First-principles data

Cd$_{2}$Zn$_{5}$Te$_{7}$ (cadmium zinc telluride) (R3m, #160) by PET-OMAD-S (machine-learned potential) (remark: without LO-TO splitting) → highest phonon wavenumber at q = 0 (without LO–TO splitting) 197 cm⁻¹
HCl$_{3}$ (P2$_{1}$/m, #11) by LDA → median photon energy hν for optical transitions 8.153 eV
ZnSc$_{2}$O (zinc scandium oxide) (R$\bar{3}$m, #166), on the lattice of MgSc2O by PBEsol → C$_{13}$ 21.06 GPa, C$_{33}$ 81.44 GPa, C$_{44}$ 26.97 GPa, Poisson's ratio ν$_{H}$ in the Hill approximation 0.234, longitudinal wave speed c$_{L}$ in a polycrystal 4.867 km/s, transverse sound velocity v$_{t}$ of the polycrystalline aggregate 2.867 km/s
intermetallic Zr$_{2}$FeCo (P4/mmm, #123) by PBEsol → mass per unit volume 8.010 g/cc, mean nearest-neighbor separation 2.713 angstrom, unit-cell parameter a 3.142 angstrom, lattice parameter c 6.244 angstrom, average Zr-site bond length (8 nearest neighbors) 2.715 angstrom
CsGeO$_{6}$Cl (P312, #149), -0.8% uniaxial strain along [11-20] by MACE-MPA-0 (machine-learned potential) → cell volume per atom 16.2 Å^3/atom
1T-NbSe$_{2}$ (P$\bar{3}$m1, #164), +1.2% uniaxial strain along [1-100] by MS-PBEl → N(E) within ~0.2 eV of E$_{F}$ 0.602 states/eV per atom, average band velocity magnitude at E$_{F}$ 4.555 10⁵ m/s
hexagonal WC (P-6m2), +1.5% uniaxial strain along [11-20] by HSE12s → cell volume per atom 10.3 Å^3/atom; vs experiment: unstrained WC (P-6m2): volume 10.32 Å³/atom (diffraction)
Ga$_{3}$Al$_{2}$N$_{4}$P (R3m, #160), at 9 GPa by r²SCAN → N(E) within ~0.2 eV of E$_{F}$ 0.063 states/eV per atom